Computed values

CrW2O6 (P3, #143) by r²SCAN+U => volume 10.9 Å³ per atom
Y3Ga3Si2 (Cmcm) by r²SCAN => volume 20.8 Å³ per atom
LaCu2Ga2 (I4/mmm) by r²SCAN => volume 18.4 Å³ per atom
ScPdZn (P-62m) by r²SCAN => volume 17.1 Å³ per atom
Cu2AuF6 (C2/c) by r²SCAN => volume 14.1 Å³ per atom
CaMgCdF6 (P4_2nm, #102) by r²SCAN => volume 13.8 Å³ per atom
(NO2)TaF6 (Cmmm, #65) by r²SCAN+rVV10 => volume 13.0 Å³ per atom
PbAs2O4 (lead arsenite) (P2_1/c, #14) by r²SCAN => volume 17.4 Å³ per atom [expt.: volume = 16.76 Å³/atom (diffraction)]